Computed values

Calculations on RuIr3 in Pm-3m with PET-OMAD-S (machine-learned potential) yield a bulk modulus of 373 GPa. When Ir0.75Ru0.25 (alloy, Fm-3m) is measured, the bulk modulus is 332 GPa (X-ray diffraction in a diamond anvil cell). With PBEsol, we obtain for rock-salt RbBr in Fm-3m a bulk modulus of 14 GPa. In the lab, it shows a bulk modulus of 13.24 GPa (298 K, isothermal). With SevenNet-0 (machine-learned potential), we obtain for PtCoNiAl3 in P4mm a bulk modulus of 169 GPa. Calculations on ScYN2 in P-4m2, no. 115 with PET-OMat-S+D3(BJ) (machine-learned potential) yield a bulk modulus of 128 GPa. With PBEsol, we obtain for Ag2CoTi in P4mm, no. 99 a bulk modulus of 136 GPa. With PBEsol, we obtain for BAlN2 in P3m1 a bulk modulus of 252 GPa. With PBE+D3, we obtain for zinc-blende GeC a bulk modulus of 175 GPa. Calculations on ordered LiBr0.25Cl0.75 in Pm-3m, no. 221 with PET-OMAD-S (machine-learned potential) yield a bulk modulus of 34 GPa. Calculations on rock-salt RbCl with PBE yield a bulk modulus of 14 GPa. When it is measured, the bulk modulus is 16.2 GPa (rock salt, single crystal, 295 K, adiabatic, ultrasonic pulse). Calculations on ordered Al0.75Ga0.25Sb in P-43m, no. 215 with PET-OMAD-S (machine-learned potential) yield a bulk modulus of 47 GPa. With PBEsol, we obtain for CuIrW2 in Pmm2, no. 25 a bulk modulus of 308 GPa. With BLYP, we obtain for YKO2 in R-3m, no. 166 a bulk modulus of 77 GPa. With PBEsol, we obtain for NaCl-type CaTe a bulk modulus of 41 GPa. Experimentally, CaTe (Fm-3m) has a bulk modulus of 42 GPa (NaCl type, mean cation polyhedral modulus, equals crystal's by symmetry). Calculations on wurtzite HgTe (lattice parameters set to CdTe values) with LDA yield a bulk modulus of 51 GPa. Measurements on unstrained HgTe (F-43m) find a bulk modulus of 45.5 GPa. With PBEsol, we obtain for NbWC in R3m, no. 160 a bulk modulus of 274 GPa. With PBEsol, we obtain for SnTiS4 in I-4, no. 82 a bulk modulus of 15 GPa. Calculations on Cr in Im-3m (at 4 GPa) with PET-OMAD-S (machine-learned potential) yield a bulk modulus of 265 GPa. Experimentally, Cr (bcc, Im-3m) at ambient pressure has a bulk modulus of 162.9 GPa (300 K). Calculations on L12 ScPt3 in Pm-3m with PBEsol yield a bulk modulus of 229 GPa. With PBE, we obtain for Lu3TiH8 in Pm-3m a bulk modulus of 100 GPa. With PET-OMAD-S (machine-learned potential), we obtain for L21 AlPd2Ti a bulk modulus of 158 GPa. Calculations on rock-salt ScN in Fm-3m with PBEsol yield a bulk modulus of 214 GPa. When it is measured, the bulk modulus is 221 GPa (powder, synchrotron XRD in a diamond anvil cell to 53.9 GPa). Calculations on GaBAs2 in P-4m2, no. 115 (-2.4% (001) biaxial strain) with PBEsol yield a bulk modulus of 111 GPa. With r2SCAN, we obtain for CuPtIrRu in P3m1, no. 156 a bulk modulus of 267 GPa. With PBEsol, we obtain for cubic AlP a bulk modulus of 87 GPa. In experiments on it, the bulk modulus is 95 GPa.